Simulation summary

GGA-PBEsol run on PbTe2Zn [P-4m2] finished: enthalpy of formation = -0.18 eV/atom
HSE run on Bi4GeSe8Sn, 2D slab finished: IP = 5.70 eV
LDA run on MoP2V [P-6m2] finished: electronic DOS in a window of about ±0.2 eV centered on the Fermi energy = 0.791 states/eV per atom
GGA-PBEsol run on Pb3Se4Sn [Cmmm] finished: atomic volume = 27.9 Å³ per atom
PET-OMAD-S (machine-learned potential) run on Au3Cu4 [Imm2] finished: G_VRH = 36.03 GPa, VRH-averaged elastic modulus E = 100.3 GPa, ν (Hill average) = 0.392, aggregate compressional wave velocity V_P = 3.746 km/s, transverse acoustic velocity v_T in polycrystalline form = 1.579 km/s, Θ_D (elastic) = 221.2 K
r²SCAN run on I2Mn, 2D slab, using the MgI2 cell parameters finished: IP = 5.81 eV
r²SCAN run on AlGaHfMoO8 [Cm], +2.4% biaxial strain in the (010) plane finished: energy difference ΔE with respect to the unstrained lattice = 13.56 meV/atom, half-trace of the in-plane stress tensor (compression negative) = 7.139 GPa
GGA-PBE run on BrClCsLi [R3m], at 1 GPa finished: relative volume variation = -5.555 %
GW (G0W0 from PBE) run on rock-salt SrSe [Fm-3m], at 4 GPa finished: theoretical smallest direct gap = 4.003 eV [experimental value: SrSe (NaCl type, Fm-3m) at ambient pressure: smallest direct gap 4.47 eV (single crystal, 2 K, direct gap at X point)]
GGA-PBEsol run on TiWN2 [R-3m], at 16 GPa finished: a = 2.938 angstrom, lattice constant c = 14.82 angstrom, crystal density = 11.68 g/cc, average distance from each atom to its closest neighbor = 2.080 angstrom, shortest bond length from Ti to its first coordination sphere = 2.062 angstrom, maximum distance from Ti to its first-shell neighbors = 2.062 angstrom
GGA-PBE run on Zn2STe [P3m1], at 1.5 GPa finished: atomic volume = 24.1 Å³ per atom
LDA run on Na3As-type Na3P finished: theoretical E_gap = 0.53 eV
r²SCAN run on CN5V5Zr [P3m1], (0001) biaxial strain, ε = -1% finished: strain perpendicular to the (0001) plane = 0.423 %
SCAN run on Si6TaVZr [P2] finished: electronic DOS in a window of about ±0.2 eV centered on the Fermi energy = 0.254 states/eV per atom
AM05 run on La2O6PtSn [R-3] finished: electronic DOS in a window of about ±0.2 eV centered on the Fermi energy = 0.422 states/eV per atom
PBE+U run on AlCoHgO4 [Imma] finished: theoretical E_CBM − E_VBM over the mesh k-points only (may exceed the true E_g, taken as 0 if below 0.1 eV) = 1.59 eV
GGA-PBEsol run on NiPdSn2 [Pmc21] finished: electronic DOS in a window of about ±0.2 eV centered on the Fermi energy = 0.273 states/eV per atom
r²SCAN run on AgAlCu2 [R3m], at 1.5 GPa finished: atomic volume = 13.5 Å³ per atom
MACE-MPA-0 (machine-learned potential) run on AgTe3 [Im-3m] (remark: without LO-TO splitting) finished: top zone-centre optical mode = 100 cm^-1
GFN1-xTB (tight binding) run on MoSe4W [P-6m2] (remark: doubtful: it relaxed to a cell whose proportions differ from the given one's by over 8%; without LO-TO splitting) finished: top zone-centre optical mode = 305 cm^-1
PET-OMAD-S (machine-learned potential) run on HfZr2SiO8 [I-4], at 5 GPa finished: atomic volume = 10.3 Å³ per atom
GGA-PBEsol run on LuRu5 [P6/mmm] (remark: doubtful) finished: atomic volume = 16.0 Å³ per atom
GGA-PBE run on PbZrO3 [Amm2], -2% biaxial strain in the (001) plane finished: atomic volume = 14.7 Å³ per atom [experimental value: unstrained PbZrO3 (Amm2): volume 14.36 Å³/atom (diffraction)]
Stillinger-Weber (force field) run on Cd2HgZnTe4 [P3m1], P3m1 order with 30% unlike pairs finished: G_VRH = 18.58 GPa, VRH-averaged elastic modulus E = 49.09 GPa, elastic constant C11 = 75.09 GPa, elastic constant C12 = 34.76 GPa, elastic constant C13 = 30.07 GPa, elastic constant C33 = 71.47 GPa
PBE+D3(BJ) run on Ta2Re2S7Se [P3m1] finished: enthalpy of formation = -0.76 eV/atom
PBE+U run on CuLi3Ni4O8 [C2/m] finished: net spin moment = 0.50 Bohr magnetons per atom
GGA-PBEsol run on Ga3PSb2 [Imm2], (010) biaxial strain, ε = -1.2% (remark: without LO-TO splitting) finished: top zone-centre optical mode = 351 cm^-1
PET-MAD-S 1.6 (machine-learned potential) run on CdCl4Zn [I-4], (100) biaxial strain, ε = -0.5% finished: energy difference ΔE with respect to the unstrained lattice = 0.050 meV/atom, half-trace of the in-plane stress tensor (compression negative) = -0.059 GPa
r²SCAN run on Sr2HfCrO6 [C2/m] finished: largest atomic spin magnetic moment = 2.060 μ_B
rev-vdW-DF2 run on Pd2Pt4Si3 [Amm2], +3.38% [010]/[100] shear strain finished: electronic DOS in a window of about ±0.2 eV centered on the Fermi energy = 0.231 states/eV per atom
GGA-PBE run on AlCu2InO4 [P-3m1] (remark: doubtful) finished: hole effective mass (harmonic mean over directions) = 3.362 mₑ
PET-OMat-S (machine-learned potential) run on NbRh [P4/mmm] finished: enthalpy of formation = -0.39 eV/atom